Computed values

Within an independent-particle absorption spectrum (r2SCAN, shifted to G0W0's gap), Na3PSe4 (P-421c) (gap: G0W0, wavelength: 365, thickness: 500) is found to have a calculated absorption onset relative to the band gap of 1.07 eV, a refractive index at 365 nm of 2.36 and a double refraction for 365 nm light of 0.014.
rhombohedral B<sub>2</sub>BiO<sub>6</sub>Sc (#155) was studied in HSE, where its magnetic moment equals 0.00 μB per atom.
tetragonal LaMn<sub>2</sub>N<sub>2</sub> (#139) was studied in r²SCAN, where its largest atomic magnetic moment equals 3.08 Bohr magnetons, its net magnetization equals 0.00 T, its magnitude of the spin polarisation of the Fermi-level density of states equals 0.0 % and its energy gain of the FM state over the most stable alternative spin configuration equals -361 meV per magnetic atom.
rhombohedral Mn<sub>2</sub>NiO<sub>6</sub>Te (#146) (double counting: following, kelvin: 600) was studied in PBEsol+DMFT at 600 K, paramagnetic, where its calculated paramagnetic-phase band gap from dynamical mean-field theory equals 2.7 eV, its largest long-lived local moment along one axis in paramagnetic DMFT equals 4.8 Bohr magnetons and its largest equal-time local moment along one axis in DMFT equals 4.86 Bohr magnetons.
monoclinic Ca<sub>2</sub>Fe<sub>5</sub>O<sub>10</sub> (#12) was studied in r2SCAN+U+rVV10, where its density equals 4.11 g cm⁻³ and its ΔE vs. competing phases equals 90 meV/atom.
Within r²SCAN, tetragonal CoRhSi<sub>2</sub>Sr (#129) (spin-unpolarized) is found to have a density of 5.85 g cm⁻³, a cohesive energy of the solid of 4.96 eV atom⁻¹ and an electronic DOS g(E<sub>F</sub>) of 0.43 per eV per atom.
Within HSE06+D3, monoclinic O<sub>2</sub>SbTl (#15) is found to have a mean atomic volume of 19.4 Å^3/atom.
Within r²SCAN, ZrNiP (P63/mmc) is found to have an elastic shear modulus of 103 GPa and a tensile modulus of 261 GPa.
tetragonal CaN<sub>2</sub>Si (#122) was studied in an optimally tuned hybrid (PBE-based), where its calculated difference between the minimum direct gap and the fundamental gap with the optimally tuned hybrid functional equals 0.18 eV, its tuned short-range exact-exchange admixture equals 24.4 % and its Wannier spread Ω of the orbital used for tuning equals 1.61 Å².
trigonal AuCsF<sub>4</sub>Rb<sub>2</sub> (#164) was studied in r²SCAN, where its density equals 4.80 g cm⁻³, its ΔE vs. competing phases equals 61 meV/atom and its cohesive energy of the solid equals 3.48 eV atom⁻¹.
Within PBEsol+DMFT at 600 K with a fixed double counting, tetragonal Co<sub>2</sub>IrPd<sub>2</sub> (#139) (double counting: fixed, kelvin: 600) is found to have a magnetic-ion PDOS normalized to the total DOS at the poorer DMFT gap edge (0 when the gap is absent or determined by a wide band) of 0.0 %.
monoclinic AgAl<sub>2</sub>LiS<sub>4</sub> (#4) was studied in r2SCAN+rVV10, where its density equals 3.03 g cm⁻³ and its cohesive energy of the solid equals 4.26 eV atom⁻¹.
Within r2SCAN+rVV10, YAgTe2 (R-3m) is found to have a mean atomic volume of 28.8 Å^3/atom.
Within GGA-PBE, NiTi2S4 (C2/m) is found to have a density of 4.16 g cm⁻³, a ΔE vs. competing phases of 15 meV/atom, a cohesive energy of the solid of 5.10 eV atom⁻¹ and an electronic DOS g(E<sub>F</sub>) of 0.23 per eV per atom.
In the lab, FOY (R-3m) shows a density of 5.23 g/cm³ (rhombohedral, powder, X-ray density, X-ray diffraction). rhombohedral FOY (#166) was studied in r²SCAN, where its density equals 5.23 g cm⁻³, its ΔE vs. competing phases equals -28 meV/atom and its cohesive energy of the solid equals 6.82 eV atom⁻¹.
cubic CuLi<sub>2</sub>Pb (#216) was studied in r²SCAN, where its magnetic moment equals 0.00 μB per atom.
tetragonal Li<sub>4</sub>S<sub>2</sub>Se (#99) was studied in HSE, where its calculated energy gap equals 2.01 eV.
Within r2SCAN+rVV10, tetragonal CuF<sub>6</sub>NiTl<sub>2</sub> (#127) is found to have an E<sub>form</sub> of -2.04 eV atom⁻¹.
Within r2SCAN+U, orthorhombic AlCsF<sub>6</sub>V (#74) is found to have an E<sub>form</sub> of -3.48 eV atom⁻¹.
Measurements on BaFe2O4 (hexagonal, P63/mmc) find a density of 4.78 g/cm³ (298 K, X-ray). Within r2SCAN+U, trigonal BaFe<sub>2</sub>O<sub>4</sub> (#162) is found to have a density of 4.68 g cm⁻³ and a ΔE vs. competing phases of 7 meV/atom.
orthorhombic PRu<sub>2</sub>Si (#31) was studied in r²SCAN, where its elastic shear modulus equals 131 GPa and its tensile modulus equals 333 GPa.
When GeLi4O4 (Cmcm) is measured, the volume is 9.60 Å³/atom (diffraction). Within r2SCAN+rVV10, orthorhombic GeLi<sub>4</sub>O<sub>4</sub> (#63) is found to have a mean atomic volume of 9.4 Å^3/atom.
Measurements on YBi2O4Cl (P4/mmm) find a band gap of 2.5 eV (powder, diffuse reflectance). YBi2O4Cl (P4/mmm) was studied in HSE06+D3, where its calculated energy gap equals 2.36 eV.
orthorhombic Pt<sub>4</sub>Si<sub>4</sub>Y<sub>3</sub> (#71) was studied in r2SCAN, from the Fermi surface, where its mean plasma frequency equals 3.71 eV.